1. SrZrAu₂Zn₂ [P3̄m1]: r2SCAN+SOC volume 21.4 Å³ per atom
2. BaCaAu₂Zn₂ [P3̄m1]: DFT-HSE06 volume 25.3 Å³ per atom
3. Sn₃Pb₂S₂Se₃ [Imm2]: DFT-HSE06 volume 27.4 Å³ per atom
4. PrNiSi₂ [Amm2]: DFT-r2SCAN volume 20.7 Å³ per atom
5. Ca₃SiO [Imma], +1% equibiaxial strain in (001): PET-MAD-S 1.6 (machine-learned potential) volume 21.0 Å³ per atom; vs experimental value: unstrained Ca3SiO (Pnma): volume 20.98 Å³/atom (diffraction)
6. TaNi₆Ga [P4/mmm]: MACE-MPA-0 (machine-learned potential) volume 11.9 Å³ per atom
7. 1T-tin diselenide [P3̄m1]: PET-MAD-S 1.6+D3(BJ) (machine-learned potential) volume 26.1 Å³ per atom; vs experimental value: volume 25.74 Å³/atom (diffraction)
8. 3R-MoSSe, -1.5% equibiaxial strain in (0001): GFN1-xTB (tight binding) (remark: doubtful: it relaxed to a cell whose proportions differ from the given one's by over 8%) volume 18.3 Å³ per atom
9. Cs₂KRhCl₆ [Fm3̄m]: PET-MAD-S 1.6 (machine-learned potential) volume 30.1 Å³ per atom
10. CsNa₂Au₃ [P4/mmm]: PET-OMat-S (machine-learned potential) volume 27.7 Å³ per atom
11. spinel CdIn2O4 [Fd-3m], +1.2% biaxial strain in the (111) plane: SOGGA11 volume 14.9 Å³ per atom; vs experimental value: unstrained CdIn2O4 (Fd-3m): volume 13.75 Å³/atom (diffraction)
12. TaRuSb [F4̄3m], +1.2% [001] uniaxial strain: DFT-PBEsol volume 19.2 Å³ per atom
13. Cs2TaOCl5 [I4mm]: DFT (LDA) volume 26.0 Å³ per atom
14. Cu₄MnSe₄ [I4̄2m], under 16 GPa: PET-OMat-S (machine-learned potential) volume 16.6 Å³ per atom
15. ordered In₀.₇₅Ga₀.₂₅Sb [Pm]: PET-MAD-S 1.6+D3(BJ) (machine-learned potential) volume 32.9 Å³ per atom
16. AgCuHgGeS₄ [I4̄]: DFT (LDA) volume 20.3 Å³ per atom
17. Bi₂TeO₆ [Ccce]: r2SCAN+D3(BJ)-ATM volume 14.3 Å³ per atom
18. NbNiPt [C2/c]: DFT-r2SCAN volume 14.4 Å³ per atom
19. InGa2AlP4 [P-42m], -0.5% biaxial strain in the (001) plane: PET-OMAD-S+D3(BJ) (machine-learned potential) volume 20.8 Å³ per atom
20. ordered PtIn₀.₅Ga₀.₅ [P4/mmm]: DFT-r2SCAN volume 16.3 Å³ per atom
21. Au₃Ag₄ [Immm], +3.6% [010] uniaxial strain: DFT-HSE06 volume 17.7 Å³ per atom
22. MgCd₂As₂ [P3̄m1]: DFT-PBEsol volume 21.8 Å³ per atom
23. Mg₂Ta₂O₇ [Fd3̄m]: r2SCAN+D3(BJ)-ATM volume 11.9 Å³ per atom
24. Hf4CoMg [P4/mmm]: DFT-r2SCAN volume 20.1 Å³ per atom